DFT results

At the MS1 level, α-SnS (Pnma) (-0.75% biaxial strain in the (001) plane) (remark: doubtful: the cell may not be fully relaxed) shows a calculated smallest direct gap of 1.233 eV. Measurements on unstrained SnS (alpha-SnS, orthorhombic Pnma) find a smallest direct gap of 1.3 eV (single crystal, 300 K, spectroscopic ellipsometry). According to PET-MAD-S 1.6 (machine-learned potential), Au8WTa (#65) has a softest optical mode frequency at q = 0 (negative if unstable) of 37.87 1/cm. According to PBEsol+D3, hexagonal lanthanum oxide has a calculated energy band gap of 3.8 eV. Experiment gives it a band gap of 5.5 eV (optical edge). According to hybrid DFT (HSE06), SbB3O6 (C2) has a calculated energy band gap of 5.3 eV.